With PET-OMAD-S (machine-learned potential), we obtain for MgPb2TeO6 (Fm-3m) (+0.75% biaxial strain in the (001) plane) an E(ε) − E(0) of 1.060 meV atom⁻¹ and a mean in-plane stress σ_∥ (positive = tensile) of 1.701 GPa.
With PBE, we obtain for ordered Sn0.5Ge0.5O2 (Pmn21, orthorhombic) a cell volume per atom of 11.2 Å3/atom.
Calculations on Ge7Se6Te (C2/m, monoclinic) with LDA (remark: without LO-TO splitting) yield an ω_max(Γ) of 183 cm⁻¹.
Calculations on Li2F (P-3m1, trigonal) (+1.6% uniaxial deformation along [11-20]) with PBEsol yield a cell volume per atom of 11.9 Å3/atom.
With PET-MAD-S 1.6 (machine-learned potential), we obtain for Li2SiWO6 (P4/m, tetragonal) (remark: without LO-TO splitting) an ω_max(Γ) of 905 cm⁻¹.
Experiment gives Ni0.75Pd0.25 (alloy, Fm-3m) a saturation moment per atom of 0.59 μB. Calculations on Ni3Pd (Pmmm, orthorhombic) with PBEsol yield a magnetization M of 0.59 μB per atom.
Calculations on BiIn2GaO6 (R3) with WC yield a calculated electronic band gap of 1.96 eV.
With WC, we obtain for VTi4N5 (R-3m, rhombohedral) an electronic DOS in a window of about ±0.2 eV centered on the Fermi energy of 0.449 states/eV per atom.
With PBEsol, we obtain for CrZrHfN3 (Imm2, orthorhombic) (4 GPa) (remark: doubtful) a lattice parameter along the a axis of 3.016 angstrom, a cell parameter along the b axis of 3.527 angstrom, a cell length c of 11.85 angstrom, a density of 9.580 g cm⁻³, a mean nearest-neighbour (NN) spacing of 1.974 angstrom and a minimum first-shell distance around Cr of 1.764 angstrom.
In the lab, Pt (Fm-3m) shows a shear modulus of 61 GPa (fcc, commercial purity), a Young's modulus of 170 GPa (fcc), a C11 of 347 GPa (cubic, single crystal, 298 K), a C12 of 250.7 GPa (fcc, 298 K), a C44 of 77 GPa (fcc) and a Poisson's ratio of 0.38 (293 K). Calculations on Pt (platinum) (Fm-3m, cubic) with EAM (force field) yield a G_Hill of 62.13 GPa, a Hill-averaged Young's modulus of 173.6 GPa, a second-order elastic constant C11 of 341.8 GPa, a second-order elastic constant C12 of 250.0 GPa, a second-order elastic constant C44 of 76.08 GPa and a Poisson's ratio ν_H in the Hill approximation of 0.397.
With PBEsol, we obtain for Ni3CoGeSi3 (Pm, monoclinic) an electronic DOS in a window of about ±0.2 eV centered on the Fermi energy of 0.267 states/eV per atom.
Calculations on AlZr2 (I4/mcm, tetragonal) ((001) biaxial strain, ε = -0.8%) with EAM (force field) yield an E(ε) − E(0) of 0.773 meV atom⁻¹ and a mean in-plane stress σ_∥ (positive = tensile) of -0.728 GPa.
With TPSS, we obtain for TiPbLa2O6 (P4/mmm, tetragonal) (remark: doubtful) an electronic DOS in a window of about ±0.2 eV centered on the Fermi energy of 0.454 states/eV per atom.
Calculations on PbSiGe2 (P3m1, trigonal) (-2.25% uniaxial deformation along [11-20]) with PBEsol yield a lattice parameter along the a axis of 4.169 angstrom, a cell length c of 6.939 angstrom, a density of 6.145 g cm⁻³, a mean nearest-neighbour (NN) spacing of 2.481 angstrom, a minimum first-shell distance around Ge of 2.409 angstrom and a maximum first-shell Ge–neighbour separation r_max of 2.719 angstrom.
Calculations on C9Si7 (Pm) with WC yield a cell volume per atom of 10.2 Å3/atom.
Calculations on Cd3Se2Te (P3m1, trigonal) ((0001) biaxial strain, ε = +3%) with MACE-MPA-0+D3(BJ) (machine-learned potential) (remark: without LO-TO splitting) yield an ω_max(Γ) of 178 cm⁻¹.
In the lab, Ba2ZnWO6 (Fm-3m) shows a = 8.118 Å (powder XRD). With PBEsol, we obtain for double perovskite barium zinc tungstate a lattice parameter along the a axis of 8.089 angstrom, a density of 7.778 g cm⁻³, a mean nearest-neighbour (NN) spacing of 2.135 angstrom, a minimum first-shell distance around O of 1.930 angstrom and a maximum first-shell O–neighbour separation r_max of 2.114 angstrom.
With LDA, we obtain for monoclinic lanthanum orthotantalate (+1% [010] uniaxial strain, lateral dimensions fixed) (remark: doubtful) a CBM effective mass of 0.93 m_0.
Calculations on ordered TiPtGe0.5Si0.5 (Pmn21, orthorhombic) with PBE yield a density of 10.51 g cm⁻³, a mean nearest-neighbour (NN) spacing of 2.510 angstrom, a lattice parameter along the a axis of 3.861 angstrom, a cell parameter along the b axis of 6.415 angstrom, a cell length c of 7.481 angstrom and an average distance from the Pt site to its 12 nearest neighbors of 2.796 angstrom.
Calculations on Re2TaTi (Pmmm, orthorhombic) ((010) biaxial strain, ε = -1%) with PET-OMAD-S (machine-learned potential) yield a cell volume per atom of 15.2 Å3/atom.
As measured, AlSb (cubic, F-43m) has a band gap of 1.62 eV (298 K). With GW (G₀W₀@PBEsol), we obtain for wurtzite aluminium antimonide (P63mc, hexagonal) a calculated electronic band gap of 1.67 eV.
Calculations on hexagonal W3NaO9 (P6/mmm, hexagonal) with LDA (remark: doubtful: it includes the strain energy of another functional's geometry) yield a formation energy of -2.53 eV/atom.
Calculations on Al2Ga2InYAs6 (Cm, monoclinic) with PBEsol yield a mean first-shell distance ⟨R⟩ for the As site of 2.530 angstrom.
With r²SCAN, we obtain for δ2-molybdenum mononitride an electronic DOS in a window of about ±0.2 eV centered on the Fermi energy of 0.446 states/eV per atom and a mean magnitude of the group velocity on the Fermi surface of 7.379 10⁵ m/s.
Calculations on Y2PF3 (Cmmm) (at 4 GPa) with HSE06@PBE yield a calculated electronic band gap of 1.80 eV.
In experiments on InN (P63mc), the density is 6.81 g/cm³ (298 K). Calculations on B1 indium mononitride with PBEsol yield a density of 8.561 g cm⁻³, a mean nearest-neighbour (NN) spacing of 2.320 angstrom, a lattice parameter along the a axis of 4.641 angstrom and an average distance from the In site to its 6 nearest neighbors of 2.320 angstrom.
With vdW-DF-C09, we obtain for TiN (titanium(III) nitride) (P63/mmc, hexagonal) an electronic DOS in a window of about ±0.2 eV centered on the Fermi energy of 0.360 states/eV per atom.
Calculations on MgSiAs2 (magnesium silicon arsenide) (P3m1, trigonal) with AM05 yield an electronic DOS in a window of about ±0.2 eV centered on the Fermi energy of 0.204 states/eV per atom and a mean magnitude of the group velocity on the Fermi surface of 2.580 10⁵ m/s.
With PBE, we obtain for PbK4I6 (Pbam, orthorhombic) a cell volume per atom of 44.1 Å3/atom.
Calculations on PbMg (R-3m, rhombohedral) with PBEsol yield a density of states at the Fermi energy of 0.302 states/eV per atom, a G_Hill of 15.17 GPa, a Hill-averaged Young's modulus of 40.53 GPa, a second-order elastic constant C11 of 61.87 GPa, a second-order elastic constant C12 of 29.27 GPa and a second-order elastic constant C13 of 32.10 GPa.
With PET-OMAD-S+D3(BJ) (machine-learned potential), we obtain for ordered InTe0.375Se0.375S0.25 (P3m1, trigonal) a cell volume per atom of 28.7 Å3/atom.
With vdW-DF-cx, we obtain for BiPd2As (P-6m2, hexagonal) a formation energy of -0.24 eV/atom.